Compound  Space group  System  Theory  Remark  Result  expt.
Na2PtSe2  #36  uniaxial [010] strain of -1.2%  GW (G₀W₀@r2SCAN)  -  calculated smallest valence-to-conduction band gap at the same k-point 2.573 eV  -
chalcopyrite InGaP2  -  -  GFN1-xTB (tight binding)  -  mean atomic volume 24.1 Å3/atom  -
Hf3C  #71  -  DFT (LDA)  -  density of states within about 0.4 eV of the Fermi energy 0.775 states/eV per atom  -
Rb4ClBr3  #221  uniaxial [110] strain of -2.4%  PET-MAD-S 1.6+D3(BJ) (machine-learned potential)  without LO-TO splitting  ω_max(Γ) 110 cm⁻¹  -
Ca6S5Se  #12  uniaxial [100] strain of -3%  DFT (LDA)  -  calculated bandgap 1.92 eV  -
H6O2ICl  #160  -3% equibiaxial strain in (0001), other strain components zero  rVV10  -  calculated bandgap 4.15 eV  -
Zn2Sn2S3Se  #8  -  vdW-DF3-opt1  -  orientationally averaged effective hole mass (harmonic average) 0.836 m₀  -
InCl2Br  #8  -  PET-OMat-S+D3(BJ) (machine-learned potential)  -  mean atomic volume 28.6 Å3/atom  -
Cu4SnGeS6  #8  +3% (100) biaxial strain  AM05  -  strain energy per atom 15.04 meV atom⁻¹; mean in-plane stress σ∥ (positive = tensile) 4.067 GPa  -
BaZnO2  P3121  -  r2SCAN+D3(BJ)  -  mean atomic volume 16.6 Å3/atom  volume 16.84 Å³/atom (diffraction)
TaNbCS2  #12  -  HSE06+D3(BJ)  -  density of states within about 0.2 eV of the Fermi energy 0.225 states/eV per atom  -
InYAl4  P-3m1  -  PET-OMat-S (machine-learned potential)  -  formation energy per atom -0.22 eV per atom  -
Na3LiH4S4  #1  cell parameters taken from Na3LiH4Se4  DFT-PBEsol  -  nearest-neighbor distance averaged over all atoms 1.831 Å; average distance from the S site to the atoms in its nearest-neighbour shell 1.361 Å  -
BaMgPd2Zn2  #164  -0.5% (11-20) biaxial strain  DFT-PBEsol  -  mean atomic volume 20.7 Å3/atom  -
Nb6Cu3Ag  #38  -0.75% (010) biaxial strain  DFT-r2SCAN  -  minimum optical phonon frequency ω_min at the Γ point (imaginary modes negative) 55.58 cm⁻¹  -
HfZrCu  P4/nmm  -  vdW-DF2  -  mean atomic volume 20.3 Å3/atom  -